First-principles data

[G0W0 with spin-orbit coupling] Hf15SiO32 (Im-3m): computed bandgap = 4.46 eV
[r²SCAN] Y3BiO6 (R-3): static k value = 26.1
[r2SCAN+rVV10] Hg4MnGa2Te8 (I-4m2): highest magnetic moment on any atom = 4.35 Bohr magnetons, magnetization = 0.00 T, energy of the lowest non-ferromagnetic order relative to the ferromagnetic state = -15 meV per magnetic atom
[r2SCANh] hexagonal antiperovskite Ba3SbN: computed bandgap = 1.60 eV
[r²SCAN] Bi2CdO4 (I4_1/amd): net spin moment = 0.00 μB per atom
[r2SCAN+rVV10] Sr2CuF6 (Cmce) (remark: the magnetic order is undecided): highest magnetic moment on any atom = 0.76 Bohr magnetons, magnetization = 0.10 T, energy of the lowest non-ferromagnetic order relative to the ferromagnetic state = 0.0 meV per magnetic atom
[RPBE] PrCuAl2(0001) surface (R-3m) (remark: on (0001), C next to Pr, H to Cu and Pr): RPBE energy of CH4 fragments coadsorbed on neighboring sites = 0.43 eV
[HSE] RaB2O4 (Pbcn): computed bandgap = 5.99 eV
[r²SCAN] ν-neodymium orthoborate (remark: 4f moments left out): net spin moment = 0.00 μB per atom
[a hydrogen-like model (on r2SCAN+rVV10's band mass)] ε-indium monoselenide, In_i center (remark: a hydrogen-like estimate): DD-RSH-CAM donor ionization energy = 0.02 eV
[r²SCAN] Ta4H3Se2S6 (P-6m2): volume per atom = 17.4 Å³ per atom
[r²SCAN] Ta3Sn (Fm-3m): mass per unit volume = 14.79 g/cm3, ΔE vs. competing phases = 232 meV per atom, energy of cohesion = 6.63 eV atom⁻¹, density of states at the Fermi level = 1.10 per eV per atom
[r2SCAN+rVV10] Ho4In3 (R-3): volume per atom = 26.2 Å³ per atom
[band alignment in G0W0 (on r2SCAN's bands)] ZnGa2S4 (P-42m), (001) surface (remark: about 1.0 eV more on a face of like energy): IP (G0W0) = 7.16 eV, E_vac − E_CBM (G0W0, most stable face) = 3.45 eV
[HSE] Mg3Mo2O9 (P2_1/m): computed bandgap = 5.40 eV
[r²SCAN] CeCuZnP2 (P3m1): compression modulus = 88 GPa
[r2SCAN+rVV10] LaVGe3 (P6_3/mmc): computed bandgap = 0.00 eV
[r²SCAN] trivanadium tetrasulfide (P6_3/m): volume per atom = 18.4 Å³ per atom; vs experiment: volume 16.99 Å³/atom (295 K, diffraction)
[r²SCAN] Ta2Pd5Pt5 (C2/m): volume per atom = 15.3 Å³ per atom
[r²SCAN] chalcopyrite MgSiSb2: ε_∞ (r2SCAN) = 10.98
[r²SCAN] CuNiSe2 (P3m1): volume per atom = 17.9 Å³ per atom
[r2SCAN+rVV10] WS7F48 (Im-3m): net spin moment = 0.00 μB per atom
[r²SCAN] In2Hf5N3 (R-3m), neutral N vacancy, N-rich: formation energy = 3.76 eV
[r²SCAN] SrCa3Hf4O12 (Pm): compression modulus = 169 GPa